DFT results

BEEF-vdW run on tetragonal PtSrGe3 (#107), uniaxial [001] strain of +3.6% finished: average DOS within approximately ±0.2 eV of the Fermi level = 0.357 states/eV per atom, total energy per atom referenced to zero strain = 5.723 meV atom⁻¹, uniaxial stress (tension positive) = 2.290 GPa
r2SCAN run on bcc Nb, biaxial ε∥ = -2%, (001) plane finished: average DOS within approximately ±0.2 eV of the Fermi level = 1.448 states/eV per atom, mean Fermi velocity ⟨vF⟩ = 5.798 10⁵ m/s, directionally averaged bare plasma frequency = 9.399 eV, Drude plasma frequency for light polarized in the basal plane = 9.509 eV, intraband plasma energy for polarisation parallel to the c axis = 9.173 eV, product of resistivity and electron mean free path, averaged over directions = 3.901 10⁻¹⁶ Ω m² [measured: unstrained Nb (Im-3m): plasma energy = 7.21 eV (from infrared Drude fit, optical), product of resistivity and mean free path = 3.72 10⁻¹⁶ Ω m² (the material constant of Mayadas et al.)]
WC run on tetragonal In5RuLu (#123), lattice fixed to that of LaRuIn5 finished: average DOS within approximately ±0.2 eV of the Fermi level = 0.442 states/eV per atom
r2SCAN run on Zr4NiCu (Cmmm) finished: average DOS within approximately ±0.2 eV of the Fermi level = 0.784 states/eV per atom
LDA run on hexagonal TaHfCSb (#186) finished: average DOS within approximately ±0.2 eV of the Fermi level = 0.300 states/eV per atom
r2SCAN run on hexagonal Ti2Hf (#191) finished: average DOS within approximately ±0.2 eV of the Fermi level = 0.770 states/eV per atom, mean Fermi velocity ⟨vF⟩ = 2.531 10⁵ m/s, directionally averaged bare plasma frequency = 2.763 eV, Drude plasma frequency for light polarized in the basal plane = 2.837 eV, intraband plasma energy for polarisation parallel to the c axis = 2.609 eV, product of resistivity and electron mean free path, averaged over directions = 18.78 10⁻¹⁶ Ω m²
r2SCAN run on CuGaAl (P4/nmm) finished: average DOS within approximately ±0.2 eV of the Fermi level = 0.266 states/eV per atom, directionally averaged bare plasma frequency = 8.008 eV, Drude plasma frequency for light polarized in the basal plane = 8.144 eV, intraband plasma energy for polarisation parallel to the c axis = 7.727 eV, product of resistivity and electron mean free path, averaged over directions = 9.379 10⁻¹⁶ Ω m², basal-plane ρλ = 9.084 10⁻¹⁶ Ω m²
PBEsol run on YNiBi (P63/mmc) (remark: doubtful: the k-mesh, or the interpolation on it, may be too coarse) finished: average DOS within approximately ±0.2 eV of the Fermi level = 0.420 states/eV per atom
r2SCAN+SOC run on Cd4SnTe5 (I4/mmm) finished: average DOS within approximately ±0.2 eV of the Fermi level = 0.238 states/eV per atom
HSE06 run on trigonal Ga2AlPd2Y (#164) finished: average DOS within approximately ±0.2 eV of the Fermi level = 0.389 states/eV per atom
r2SCAN+rVV10 run on L12 Rh3Zr finished: average DOS within approximately ±0.2 eV of the Fermi level = 0.816 states/eV per atom, mean Fermi velocity ⟨vF⟩ = 4.638 10⁵ m/s
rev-vdW-DF2 run on orthorhombic NiSbSe (#31), lattice fixed to that of CuSbSe finished: average DOS within approximately ±0.2 eV of the Fermi level = 0.650 states/eV per atom
r2SCAN run on TiNbZn4 (F-43m) finished: average DOS within approximately ±0.2 eV of the Fermi level = 1.008 states/eV per atom
optB88-vdW+U run on CrSnO2 (P63/mmc), -0.75% biaxial strain in the (11-20) plane finished: average DOS within approximately ±0.2 eV of the Fermi level = 0.103 states/eV per atom, near-EF spin polarization = 1.21 %, largest atomic spin magnetic moment = 3.027 μB
r2SCAN-L run on cubic MgBa (#227) finished: average DOS within approximately ±0.2 eV of the Fermi level = 0.235 states/eV per atom
HSE06 run on rhombohedral W2C (#166) finished: average DOS within approximately ±0.2 eV of the Fermi level = 0.338 states/eV per atom, mean Fermi velocity ⟨vF⟩ = 7.828 10⁵ m/s